Computed values

Within GGA-PBE, Bi2FeAlO6 (R3) (-1.5% uniaxial strain along [0001]) (remark: not the ground state) is found to have a magnetic moment per atom of 0.50 μB per atom. rhombohedral KRbCr2O3 (R-3m) (at p = 3 GPa) was studied in HSE, where its magnetic moment per atom equals 1.08 μB per atom. Within PBE+U, orthorhombic CsInMn2F10 (Pmma) is found to have a magnetic moment per atom of 0.57 μB per atom. A 2D form of FeBr2 (both in-plane lattice constants changed by +3%) was studied in HSE, where its magnetic moment per atom equals 1.33 μB per atom. C14 ScFe2 (P63/mmc) (-3% biaxial strain in the (10-10) plane, other dimensions held) was studied in DFT-LDA, where its magnetic moment per atom equals 0.77 μB per atom. When ScFe2 (P63/mmc) is measured, the net moment is 0.773 μB/atom (at 4 K, from magnetisation isotherms, on a powder). monoclinic FeCoNi (P2/m) was studied in WC, where its magnetic moment per atom equals 1.63 μB per atom. Experimentally, Fe0.333Co0.333Ni0.333 (alloy, Fm-3m) has a saturation moment per atom of 1.702 μB (5 K, SQUID magnetometry). Within DFT-LDA, AlVO2Se2 (P-6m2) is found to have a magnetic moment per atom of 0.06 μB per atom. trigonal LiPdCrF6 (P-31c) was studied in PBE+U, where its magnetic moment per atom equals 0.11 μB per atom.